triclinic Ta2W2Se7Te (space group P1, No. 1) | r²SCAN+D3(BJ) | atomic volume 22 Å^3/atom
rhombohedral Ge2Bi2Te5 (space group R3m, No. 160) | rev-vdW-DF2 | atomic volume 32 Å^3/atom
trigonal PbCdSSe (space group P3m1, No. 156), uniaxial [11-20] strain of -0.5% | PBEsol | atomic volume 24 Å^3/atom
cubic Cs2PbSnBr6 (space group Fm-3m, No. 225), uniaxial [001] strain of +0.8% | r²SCAN | atomic volume 41 Å^3/atom
cubic tin monotelluride | RPBE | atomic volume 34 Å^3/atom [observed: volume = 31.45 Å³/atom (diffraction)]
fluorite-type stannic oxide (space group Fm-3m, No. 225) | rigid-ion Morse (force field) | atomic volume 11 Å^3/atom [observed: SnO2 (P42/mnm): volume = 11.91 Å³/atom (diffraction)]
tetragonal NaAs (space group P4/mmm, No. 123) | PBE | atomic volume 21 Å^3/atom
trigonal Cd4S3Se (space group P3m1, No. 156), under 3 GPa | PBEsol | atomic volume 25 Å^3/atom